1. (010)-oriented NiGeSb surface (#61): RPBE adsorption energy of H by RPBE 0.30 eV
2. CsGdMgTe3 (#63): DFT (r2SCAN) density 4.96 g/cm³, energy above competing phases -12 meV/atom, cohesive energy 3.67 eV/atom
3. Rb2SeS (#63): r2SCAN+rVV10 net moment 0.00 μB per atom
4. HfGe2O6 (Pbcn), (311) surface: DFT (r2SCAN) surface energy 1.33 J/m²
5. Ca3AlSb3 (Pnma), (102) surface: DFT (r2SCAN) surface energy 0.61 J/m²
6. LuAg2Cd (Fm-3m), (211) surface: DFT (r2SCAN) work function 3.69 eV
7. TiAg20Au15 (#25), single titanium impurity atom: DFT (r2SCAN) (remark: with the Ti on Ag) heat of solution of the dopant -0.26 eV, heat of solution of the dopant at saturation 0.97 eV, change of volume by one atom of the dopant -0.2 Å³, binding energy of the dopant with a vacancy 0.07 eV
8. spiroffite (Mn2Te3O8): DFT (r2SCAN) volume 15.7 Å³ per atom [lab value: volume = 15.67 Å³/atom (diffraction)]
9. TiSn2 (#70): DFT (r2SCAN) volume 22.4 Å³ per atom
10. (213)-oriented LiSc4Pt3 surface (#139): DFT (r2SCAN) surface energy 1.46 J/m²
11. PbMg11Zn24O36 (Fmm2): evGW0 computed band gap 2.83 eV
12. Y6O (#62): DFT (r2SCAN) energy of formation -0.85 eV per atom
13. MgTi4N5 (I4/m): DFT (r2SCAN) (remark: 100% if the elements aren't told apart) share of the equilibrium shape on its main form of face 66.6 %
14. Na2CdSnS4 (#82): HSE06+D3 computed least direct gap 3.08 eV, computed band gap with spin-orbit coupling 3.08 eV, density 3.35 g/cm³, energy above competing phases 65 meV/atom
15. beta-Sn (#141): hybrid DFT (HSE06) computed band gap 0.00 eV [lab value: band gap = 0 eV (a metal, no gap)]
16. MgSbF5 (P21/c): r2SCAN+rVV10 energy of formation -3.06 eV per atom
17. HoCr4Al8 (#139): DFT (r2SCAN) (remark: 4f moments left out) largest atomic moment 2.87 μB, magnetisation 0.00 T, size of the spin polarisation at Fermi level 0.00 %, lead of parallel spins over the best other order -406 meV per magnetic atom
18. CuTa2S4 (#156): r2SCAN+D4 computed band gap 0.00 eV
19. SrGd2O4 (#62), interstitial zinc: DFT (r2SCAN) (remark: with the framework broken) binding energy of one added Zn atom -4.70 eV
20. Cu6MnWSe8 (#115): r2SCAN+rVV10 elongation of the equilibrium shape 1.1, flatness of the equilibrium shape 1, share of the equilibrium shape on its main form of face 41 %, mean surface energy of the equilibrium shape 0.56 J/m², formation energy of a 5 nm particle -0.249 eV per atom, sphericity of the equilibrium shape 0.927
21. In2BiAs (#122), face: (0 0 1): a learned potential, on slabs that it relaxed and DFT didn't mean surface energy of the equilibrium shape, from slabs that a learned potential relaxed and DFT didn't 0.56 J/m², share of the equilibrium shape on its main form of face, from slabs that a learned potential relaxed and DFT didn't 56 %, flatness of the equilibrium shape, from slabs that a learned potential relaxed and DFT didn't 1.01, elongation of the equilibrium shape, from slabs that a learned potential relaxed and DFT didn't 1, sphericity of the equilibrium shape, from slabs that a learned potential relaxed and DFT didn't 0.93, share of the equilibrium shape on {001}, from slabs that a learned potential relaxed and DFT didn't 3.1 %
22. (131)-oriented SrMg8Cd7Te4Se12 surface (#1): DFT (r2SCAN) surface energy 0.40 J/m²
23. (011)-oriented Th5AsSe4 surface (#71): DFT (PBEsol) surface energy 1.06 J/m²
24. Zr3GeN2 (#194): DFT (r2SCAN) density 7.14 g/cm³, energy above competing phases 102 meV/atom, cohesive energy 6.57 eV/atom, states at Fermi level 0.31 per eV per atom